DFT results

the MnP(100) surface (Pnma) (film thickness 5.1 Å) was studied in DFT (PBE) (remark: doubtful: it includes the strain energy of another functional's geometry), where its surface energy per unit area equals 2.32 J/m^2.
Au2AgSn (P-6m2) was studied in PET-OMat-S (machine-learned potential) (remark: without LO-TO splitting), where its highest-frequency Γ mode without LO–TO splitting equals 154 cm⁻¹.
A neutral Si-on-Sn antisite in SnSi₃CGe₃ (Pmm2) (32-atom simulation cell) was studied in r2SCAN meta-GGA, where its average outward relaxation of the first-neighbor shell around the defect equals -0.178 Å and its maximum host-atom displacement equals 0.184 Å.
Within r2SCAN meta-GGA, MoVS2Te2 (P3m1) is found to have a density of states within about 0.4 eV of the Fermi energy of 0.210 states/eV per atom, a spin polarization near the Fermi level of -20.24 % and a max. atomic spin moment ms of 0.820 μ_B.
Within HSE06 hybrid DFT, the ScAlN₂(112̄0) surface (R3m) (film thickness 8.2 Å) is found to have a computed lowest direct band-gap energy E_dir of 2.843 eV.
Li₂CuP (P6₃/mmc) was studied in DFT (PBEsol), where its density of states within about 0.4 eV of the Fermi energy equals 0.084 states/eV per atom.
Within r2SCAN meta-GGA, Ga₃InN₄ (Cm) is found to have a CBM effective mass of 0.14 m_0.
the GeSiCSn(112̄0) surface (P3m1) (film thickness 7.4 Å) was studied in DFT-LDA, where its computed band-gap energy equals 0.25 eV.
Within SCC-DFTB (tight binding), Ag is found to have a density of states within about 0.2 eV of the Fermi energy of 0.337 states/eV per atom and a mean Fermi velocity ⟨vF⟩ of 11.65 10⁵ m/s.
the KAlTe₂(101) surface (I4/mcm) (film thickness 8.0 Å) was studied in DFT (PBEsol), where its VBM depth below vacuum equals 4.76 eV.
W3Ge2Si4 (C2/m) was studied in DFT-LDA, where its minimum nearest-neighbour distance equals 2.568 Å.
the GaAlO₃(112̄0) surface (R3c) (film thickness 7.3 Å) was studied in DFT (PBE) (remark: doubtful: it includes the strain energy of another functional's geometry), where its surface energy per unit area equals 1.74 J/m^2.
the In₂CS(112̄0) surface (R3m) (film thickness 5.7 Å) was studied in DFT (PBEsol), where its VBM depth below vacuum equals 4.78 eV.
Within r2SCAN meta-GGA, a neutral Hg vacancy in CsCl-type LiHg (Pm-3m) (32-atom cell) is found to have a density of states within about 0.4 eV of the Fermi energy of 0.307 states/eV per atom.
C49 ZrSi₂ was studied in SevenNet-0 (machine-learned potential), where its mean atomic volume equals 16.9 Å^3/atom. Measurements on it find a volume of 16.79 Å³/atom (diffraction).
Cu substituting for Ti in Hf2ZrTiO8 (I-4) (1 in 4) was studied in DFT (PBE), where its total spin magnetic moment of the cell equals 3.002 μ_B and its max. atomic spin moment ms equals 0.986 μ_B.
the FePd₃(110) surface (Pmmm) (film thickness 8.9 Å) was studied in MACE-MPA-0 (machine-learned potential), where its surface energy per unit area equals 1.41 J/m^2.
Within DFT (PBE), the D022-TiGa₃(100) surface (film thickness 7.6 Å) is found to have a surface energy per unit area of 1.43 J/m^2.
A neutral H interstitial defect in 211 MAX phase Nb₂AlC (32-atom simulation cell) was studied in DFT (PBE), where its maximum host-atom displacement equals 0.076 Å.
A neutral Ni-on-Pd antisite in Y₂PdNiBi₂ (R3m) (24-atom simulation cell) was studied in DFT (PBEsol), where its average outward relaxation of the first-neighbor shell around the defect equals -0.048 Å and its maximum host-atom displacement equals 0.060 Å.
A neutral P monovacancy in B3 AlP (54-atom simulation cell) was studied in DFT (PBE) (remark: doubtful), where its total spin magnetic moment of the cell equals 0.924 μ_B.
the cubic BaCl₂(111) surface (Fm3̄m) (film thickness 4.3 Å) was studied in r2SCAN meta-GGA, where its computed band-gap energy equals 5.89 eV.
Within WC, the B2 CsBr(110) surface (film thickness 12.0 Å) (remark: doubtful: it includes the strain energy of another functional's geometry) is found to have a surface energy per unit area of 0.14 J/m^2.
Within DFT (PBEsol), Ba₄ZrTi₃O₁₂ (Im3̄m) (remark: doubtful: the cell and its end members may not have kept one structure) is found to have a mixing energy relative to BaTiO₃ and BaZrO₃ in the Pm3̄m structure of 6.276 meV atom⁻¹.